DFT results

When NiCu (P3m1) (at 4 GPa) is calculated with WC, the net magnetic moment μ is 0.20 μ_B/atom.

We ran PBEsol on Br4CsCu2Tl (I222, No. 23) and found that its polycrystalline transverse sound velocity is 0.734 km/s and its elastic Debye temperature θD is 76.56 K.

When auric chloride (P21/c, No. 14) (at 8 GPa) is calculated with PET-OMAD-S+D3(BJ) (machine-learned potential), the average volume per atom is 18.9 Å³/atom. In experiments on AuCl3 (P21/c) at ambient pressure, the volume is 26.81 Å³/atom (diffraction).

We ran HSEsol on CoCr6Nb2NiTi2 (P2/m, No. 10) and found that its average volume per atom is 12.6 Å³/atom.

When Ag8Sn3 (C2/m, No. 12) is calculated with PBEsol, the elastic Debye temperature θD is 188.2 K.

We ran PET-MAD-S 1.6 (machine-learned potential) on InSbSe2 (C2/m, No. 12) and found that its average volume per atom is 30.5 Å³/atom.

We ran BEEF-vdW on Ba3O3S4V2 (P63, No. 173) (remark: doubtful: it includes the strain energy of another functional's geometry) and found that its E_f is -2.24 eV/atom.

We ran PBEsol on Ir2Mo5Ti (P-4m2, No. 115) (+3% uniaxial strain along [100]) and found that its DOS near EF (about ±0.2 eV) is 1.056 states/eV per atom, its energy difference ΔE with respect to the unstrained lattice is 17.10 meV per atom and its uniaxial tensile stress (negative in compression) is 12.02 GPa.

We ran PET-OMAD-S (machine-learned potential) on Al4Cu2Ti3 (C2/m, No. 12) and found that its K0 is 112 GPa.

When LiO6Ti2Y (R3, No. 146) (-0.5% uniaxial strain along [11-20]) is calculated with r²SCAN (remark: doubtful), the hole effective mass mh* harmonically averaged over directions is 6.032 m0.

When C10H8N2O2S (P-1, No. 2) is calculated with mBEEF (remark: doubtful: it includes the strain energy of another functional's geometry), the E_f is -0.11 eV/atom.

We ran r²SCAN on Cl6Cs2NaTi (Fm-3m, No. 225) and found that its lattice parameter a is 10.40 angstrom, its crystal density is 3.241 g/cm^3, its average distance from each atom to its closest neighbor is 2.717 angstrom, its minimum first-shell distance around Ti is 2.434 angstrom and its distance from Ti to its farthest first-shell neighbor is 2.434 angstrom. As measured, it has a = 10.394 Å (X-ray powder diffraction).